paramelaconite (Cu₄O₃), -2.4% equibiaxial strain in (110), other strain components zero | HISS | max. atomic spin moment ms: 0.750 Bohr magnetons; vs lab value: unstrained Cu4O3 (I41/amd): ordered moment = 0.46 μB (single crystal, for Cu, single-crystal neutron diffraction)
Be4 Fe1 Sn1 (F-43m) | RPA@r2SCAN | ΔEf: -0.01 eV per atom
Fe2 Sn1 Zr1 (Fm-3m) | PET-OMat-S (machine-learned potential) | cell volume per atom: 15.2 A^3/atom
Al1 Ga1 In1 Sb3 (I4mm) | vdW-DF-cx | N(E) within ~0.2 eV of EF: 0.477 states/eV per atom
B1 Ga1 In3 Sb5 (R3m), uniaxial [0001] strain of -2% | r2SCAN meta-GGA | a: 4.428 angstrom | lattice parameter c: 53.44 angstrom | ρ: 5.675 g/cm^3 | average nearest-neighbor distance ⟨dNN⟩: 2.621 angstrom | d_min(In–first shell): 2.759 angstrom | largest In–ligand distance in the first coordination shell: 2.796 angstrom
Bi1 Cu1 Sn1 (I4mm) | r2SCAN+rVV10 | cell volume per atom: 23.1 A^3/atom
RbAmO2F2 (R-3m), +2.25% biaxial strain in the (11-20) plane, other dimensions held | HSE06 hybrid DFT | net magnetic moment μ: 0.67 μ_B/atom
As1 C2 Mg1 Ta4 (P-6m2) | WC | N(E) within ~0.2 eV of EF: 0.369 states/eV per atom
Ag2 Sr1 Te2 (C2/c) | MACE-MPA-0 (machine-learned potential) (remark: without LO-TO splitting) | top zone-centre optical mode: 166 cm-1
Ge1 Ru1 Si1 (Pnma) | PBEsol+DMFT | maximum dynamically screened moment of a d shell in the paramagnetic state: 0.022 Bohr magnetons | max. d-shell μ_inst: 1.433 Bohr magnetons | effective mass enhancement: 1.055
Au2 Mn1 (I4/mmm) | HSE06 hybrid DFT | N(E) within ~0.2 eV of EF: 0.307 states/eV per atom | spin polarization near the Fermi level: -22.64 % | isotropic shear modulus μ (Hill approximation): 25.99 GPa | Hill-averaged Young's modulus: 72.55 GPa | single-crystal elastic constant C11: 118.8 GPa | single-crystal elastic constant C12: 115.4 GPa
In2AlSb2As (Cm) | HSE06 hybrid DFT (remark: doubtful: it includes the strain energy of another functional's geometry) | ΔEf: -0.30 eV per atom